Simulation summary

transition-state theory on r2SCAN+rVV10 run on amorphous Al₂O₃ surface with an OH density of 7.2 nm⁻², reaction O-[C4H12NSi]* + Hf(NMe2)4 → O-Hf(NMe2)3* + [C4H12NSi]NMe2 (Hf(NMe2)4 = tetrakis(dimethylamido)hafnium) at a full inhibitor layer of bis(dimethylamino)dimethylsilane (bound by SiMe2(NMe2)2 + H* → SiC4H12N* + C2H7N; 1.8 per nm²), less one molecule per cell,, 10 Pa gas pressure, 1.11 nm² cell (remark: not checked against measurements; crowded by its periodic images; from a constrained structure, not a true saddle; one patch of a glass that a learned potential made; the slab has a lower form; with estimated vibrations) finished: log10 of the net rate per site in s⁻¹, ignoring competing reactions (150 °C) = -6.7, log10 of the net rate per site in s⁻¹, ignoring competing reactions (250 °C) = -6.5, log10 of the net rate per site in s⁻¹, ignoring competing reactions (350 °C) = -6.3
PBE0-D3(BJ) on r2SCAN+rVV10 geometries run on OSG (SiCOH) with two methyl groups per three Si atoms (modeled as Si₂₇C₁₈O₄₅H₅₄), one HCl molecule, at the minimum-energy site of one simulation cell, centre 2.73 Å from the closest atom of the guest-free glass, closest contact H···O = 1.92 Å (remark: not checked against measurements; the glass is a bond-switching model) finished: solution energy (from the free gas, negative if bound) = -0.51 eV
r2SCAN+rVV10 run on bare amorphous InGaZnO4, surface Zn atom (bonded to 3 O, and to Cl of the adsorbate; 1.6 Å below the adsorbate-free surface's top heavy atom) beside intact adsorbed ZnCl2, coverage 0.86 per nm² (remark: one small patch, and a learned potential made the glass) finished: shortest bond length Zn-O = 1.92 Å, longest bond length Zn-O = 2.01 Å, bond length Zn-Cl (to the adsorbate) = 2.33 Å
r2SCAN run on amorphous oxide with a metal composition of In:Ga:Zn = 2:2:1, Ga atom (bonded to 4 O; 2.85 Å from the defect) at interstitial H (charge +1; as a hydroxyl; nearest metals Ga at 2.3 Å, Zn at 2.6 Å, Ga at 2.9 Å, In at 3.1 Å and Ga at 3.2 Å) (remark: such values missed their lab check; a learned potential made the glass; includes a lasting rearrangement of the glass) finished: quadrupole coupling C_Q of ⁷¹Ga = -18.8 MHz, field-gradient asymmetry η = 0.64
DD-r2SCAN run on 4H-SiC (P63mc), Cd on Si's site, on the hexagonal site of Si, net spin 3 μB at charge +1 and 2 μB at charge 0 (remark: such values missed their lab check) finished: emission width at 0 K (electron capture at charge +1) = 0.35 eV
HSE06 run on N-for-O substitution in amorphous In-Ga oxide with 2 In to every 1 Ga, site: O, original bond lengths: O–Ga 1.92 and 1.93 Å, O–In 2.12 and 2.17 Å (remark: a learned potential made the glass; not checked against measurements, and a related check on crystals missed; one site in one model) finished: transition level above valence band (+1/-1) = 1.58 eV
ωB97M-V//ωB97X-D3(BJ) run on gaseous Mo(PMe3)⁻, anion of: (trimethylphosphine)molybdenum finished: ground-state spin multiplicity = 6
transition-state theory on rev-vdW-DF2//r2SCAN+rVV10 run on clean Mo(110), reaction MoCl5 → MoCl4* + Cl* at a full inhibitor layer of butanethiol (bound by BuSH → C4H9S* + ½ H2; 5.9 per nm²), 10 Pa gas pressure, 1.54 nm² cell (remark: not checked against measurements; each molecule is taken to wait as the bound ion; from a constrained structure, not a true saddle; its electronic state is in doubt; the adsorbed precursor is ionized, so this holds only at about one per cell; the inhibitors move aside, over an unknown barrier; the product can fall back, so it assumes a further step that takes 1 s; the top may be a constrained point on the way into the layer; with estimated vibrations) finished: log10 of the net rate per site in s⁻¹, ignoring competing reactions (250 °C) = -9.4, log10 of the net rate per site in s⁻¹, ignoring competing reactions (400 °C) = -7.5, log10 of the net rate per site in s⁻¹, ignoring competing reactions (550 °C) = -7.7
scalar-relativistic r2SCAN run on isolated system of one neutral tin atom and one neutral lanthanum atom, lowest-energy state found, ratio of the interatomic potential to the unscreened nuclear repulsion (remark: not checked against measurements) finished: screening function (0.8 Å apart) = 0.0148, screening function (0.9 Å apart) = 0.0105, screening function (1 Å apart) = 0.00750, screening function (1.1 Å apart) = 0.00543
r2SCAN+rVV10//rev-vdW-DF2 run on CoSi2 (Fm-3m), (311) surface, outer planes as cut: Co/Si/Si/Co at depths of 0.0/0.4/1.2/1.6 Å (remark: not checked against measurements) finished: work function = 4.2 eV [experiment: CoSi2 (Fm-3m): work function 4.55 eV (polycrystal)]
CCSD(T)//PBE0-D3(BJ) run on the gas-phase reaction W(OMe)6 + H2O → W(OH)(OMe)5 + MeOH (remark: not checked against measurements) finished: reaction enthalpy at 298 K = 18.9 kJ/mol
HSE06 run on Dy2O3 (Ia-3), Zr on Dy's site, on the 8a site with 6 O neighbours at a mean 2.28 Å (remark: a lower state may be missing; a further charge may be stable; this method missed its lab check) finished: highest stable charge = 1 e
transition-state theory on r2SCAN+rVV10 run on clean W(110), reaction Hf(OtBu)4 → C16H35HfO4* + H* (by C-H scission; Hf(OtBu)4 = tetrakis(tert-butoxo)hafnium) at a full inhibitor layer of bis(dimethylamino)dimethylsilane (bound by SiMe2(NMe2)2 → SiC4H12N* + C2H6N*; 1.3 per nm²), less one molecule per cell,, 10 Pa gas pressure, 1.48 nm² cell (remark: not checked against measurements; with estimated vibrations) finished: log10 of the reverse rate constant in s⁻¹ (250 °C) = 1.1, log10 of the reaction probability per collision (250 °C) = -3.8
r2SCAN on PBEsol geometries run on TiN (Fm-3m), randomly placed H atoms on N sites, 5.8 per 100 lattice sites, or 12% of the N sites finished: density of states at the Fermi level = 0.39 states/(eV atom)
DLPNO-CCSD(T)/CBS//B3LYP-D4 plus ωB97M-V/SMD solvation with no outer waters run on the aqueous equilibrium [MoO3(OH)]⁻ + C3H4O4 ⇌ [MoO2(C3H2O4)(OH)(H2O)]⁻, ligand, in any protonation state: malonate (remark: not checked against measurements, and ωB97M-V/SMD's mean absolute error on binding constants is 8.1 log units) finished: log10 of the equilibrium constant at 25 °C = 0.9
r2SCAN+rVV10//rev-vdW-DF2 run on CH3I adsorbed on Si-terminated PtSi(011) (axes b < a < c) (remark: the same calculation in rev-vdW-DF2 missed its lab check on binding energies) finished: harmonic free energy of adsorption at 10 Pa (200 °C) = 0.43 eV, harmonic free energy of adsorption at 10 Pa (300 °C) = 0.64 eV, harmonic free energy of adsorption at 10 Pa (400 °C) = 0.85 eV
r2SCAN run on In₂PtSr (Cmcm), b > c > a finished: lattice constant a = 4.497 Å, lattice constant b = 11.026 Å, lattice constant c = 7.936 Å [experiment: a = 4.475, b = 10.91, c = 7.876 Å (powder, X-ray diffraction, on the paper's own axes)]
r2SCAN + Boltzmann transport with a constant mean free path run on ZrAl3-type Pd3In (I4/mmm), r2SCAN structure (remark: this method missed its lab check) finished: apparent carrier density from the size of the mean Hall coefficient at 295 K = 0.633 ×10²² cm⁻³, Hall mobility at 295 K per nm of mean free path = 3.17 cm²/(V s)
rev-vdW-DF2//r2SCAN+rVV10 run on bulk solid phase of MgCl₂ (R-3m), etch reaction MgCl2(s) + THF(g) → MgCl2(THF)(g) (remark: only r2SCAN+rVV10 has a lab check's verdict) finished: overall reaction energy per atom removed = 1.19 eV
scalar-relativistic r2SCAN run on an isolated pair of neutral Kr and Lu atoms, lowest electronic state found, classical scattering by the repulsive part of the potential, Lu striking Kr at rest, by laboratory energy (remark: not checked against measurements) finished: nuclear stopping cross section (at 309 eV) = 690 eV Å², nuclear stopping cross section (at 926 eV) = 1280 eV Å², nuclear stopping cross section (at 3088 eV) = 2370 eV Å², nuclear stopping cross section (at 9264 eV) = 3960 eV Å²
dielectric-dependent r2SCAN hybrid on r2SCAN geometries run on ZnTe (F-43m), perfect screw dislocation, Burgers vector 1/2⟨110⟩, line along ⟨110⟩, core structure: shuffle set, in the middle of a six-membered ring, dipole array with cores 21 Å apart (remark: the same calculation in r2SCAN missed its lab check) finished: core energy above that of the lowest structure in r2SCAN = 0.011 eV/Å
transition-state theory on optB88-vdW//r2SCAN+rVV10 run on amorphous SiO₂ surface with an OH density of 4.1 nm⁻², tetrakis(ethylmethylamido)hafnium adsorbed on a full inhibitor layer of acetic acid (bound by AcOH + OH* → C2H3O2* + H2O; 3.4 per nm²), 10 Pa gas pressure, 1.45 nm² cell (remark: not checked against measurements; one patch of a glass that a learned potential made; the slab has a lower form; with estimated vibrations) finished: log10 of the equilibrium fractional coverage by the intact molecule, ignoring reactions (250 °C) = -9.3
HSE06 run on near-interfacial V_O in an amorphous HfO₂/InGaZnO₄ bilayer, both layers amorphous, at a depth of 0.7 Å in amorphous InGaZnO₄ from interface 1, with 1 Hf, 1 In and 1 Zn nearest neighbors (remark: one site in one model; a nearby site is lower; a lower state of another sort isn't counted; a lower structure may be missing; this method missed its lab check) finished: effective correlation energy U (charge +1) = -0.62 eV
rev-vdW-DF2 run on transition state for diffusion of F into the Si-terminated C54-TiSi2(111) surface, axes a < b < c, the most weakly bound atom of an adsorbed layer of 10.3 F atoms/nm² (7 per cell), with the others left on the surface, between its most stable site up to 2.15 Å deep and that 2.15 to 4.3 Å deep (remark: the clean surface is partly reconstructed; the layer reconstructs the surface, and other reconstructions may be lower; the saddle leads to a state with a displaced host atom) finished: height of F above the clean surface's top atoms = -3.26 Å, distance from F to the nearest Si = 2.01 Å, distance from F to the nearest Ti = 2.08 Å, distance from F to the nearest other F of the layer = 5.32 Å, Bader charge of F = -0.92 e